Calculated properties

* orthorhombic ClI$_{3}$K$_{4}$Na$_{4}$O$_{2}$ (Amm2, #38): DFT (PBEsol) (remark: doubtful: it relaxed to a cell whose proportions differ from the given one's by over 8%) ΔH$_{f}$ -1.38 eV/atom
* L12 CdPt$_{3}$: DFT (PBEsol) ΔH$_{f}$ -0.16 eV/atom
* trigonal AlAs$_{2}$In$_{2}$Sb (P3m1, #156): DFT (PBE) ΔH$_{f}$ -0.22 eV/atom
* monoclinic CuHf$_{2}$ (C2/m, #12): SevenNet-l3i5 (machine-learned potential) (remark: doubtful: it relaxed to a cell whose proportions differ from the given one's by over 8%) ΔH$_{f}$ -0.12 eV/atom
* GeO2 (I4/mmm): DFT (LDA) ΔH$_{f}$ -1.75 eV/atom [measured: GeO2 (phase not stated): formation enthalpy -580 kJ/mol (298 K)]
* rhombohedral BiNa$_{2}$O$_{6}$Sb (R3, #146): DFT (PBE) ΔH$_{f}$ -1.41 eV/atom
* CrBr3, sheet: DFT (PBEsol) ΔH$_{f}$ -0.94 eV/atom
* trigonal Cd$_{2}$SSe (P3m1, #156): DFT (LDA) (remark: doubtful: it includes the strain energy of another functional's geometry) ΔH$_{f}$ -0.59 eV/atom
* orthorhombic Ag$_{2}$Cd (Immm, #71): DFT (r2SCAN) (remark: doubtful: it includes the strain energy of another functional's geometry) ΔH$_{f}$ -0.05 eV/atom
* WHf3Se8 (Pmm2): MACE-MPA-0 (machine-learned potential) (remark: doubtful: it includes the strain energy of another functional's geometry) ΔH$_{f}$ -1.00 eV/atom
* orthorhombic La$_{3}$SSe$_{2}$ (Immm, #71): DFT (PBE) ΔH$_{f}$ -2.05 eV/atom
* rock-salt InTe: rVV10 ΔH$_{f}$ -0.31 eV/atom [measured: InTe (I4/mcm): formation enthalpy -71.2 kJ/mol (298.15 K, direct synthesis in a calorimetric bomb)]
* orthorhombic Fe$_{2}$Mn (Fmmm, #69): DFT (PBE) ΔH$_{f}$ 0.06 eV/atom
* rhombohedral LiNaNbO$_{6}$Ta (R3, #146): SevenNet-l3i5 (machine-learned potential) ΔH$_{f}$ -2.55 eV/atom
* 3R-MoSSe (R3m, #160): PET-OMAD-S+D3(BJ) (machine-learned potential) ΔH$_{f}$ -0.89 eV/atom
* monoclinic In$_{4}$S$_{2}$SeTe (Cm, #8), two-dimensional (2D) nanosheet, 1L: rev-vdW-DF2 ΔH$_{f}$ -0.42 eV/atom